Computed values

LaInTeO6 (P-31c, trigonal) by r²SCAN → calculated SOC-corrected minimum direct gap 3.73 eV
Sc(TeO3)F (Pnna, orthorhombic) by r²SCAN → calculated SOC-corrected minimum direct gap 3.87 eV
Ba2SrUO6 (P21/c) by r²SCAN → calculated SOC-corrected minimum direct gap 2.19 eV
Li2HfO3 (C2/c) by r²SCAN → calculated SOC-corrected minimum direct gap 5.03 eV
BaAg2SnSe4 (I222, orthorhombic) by r2SCAN+rVV10 → calculated SOC-corrected minimum direct gap 0.60 eV
W2MoTe2Se4 (P3m1) by r2SCAN+rVV10 → calculated SOC-corrected minimum direct gap 0.80 eV
barium bromide iodide (BaIBr) (Pnma, orthorhombic) by r2SCAN+rVV10 → calculated SOC-corrected minimum direct gap 3.61 eV; vs observed: band gap 5.58 eV (measured exciton peak)
Bi2Ge3S6 (C2/m, monoclinic) by r²SCAN → calculated SOC-corrected minimum direct gap 0.13 eV
Ca2WO5 (C2, monoclinic) by r²SCAN → calculated SOC-corrected minimum direct gap 4.04 eV
Ca2HfO4 (Pbca, orthorhombic) by r²SCAN → calculated SOC-corrected minimum direct gap 4.99 eV
LaCuW2O8 (P-1, triclinic) by r²SCAN → calculated SOC-corrected minimum direct gap 1.50 eV
AuClF (P-1, triclinic) by r2SCAN+rVV10 → calculated SOC-corrected minimum direct gap 1.58 eV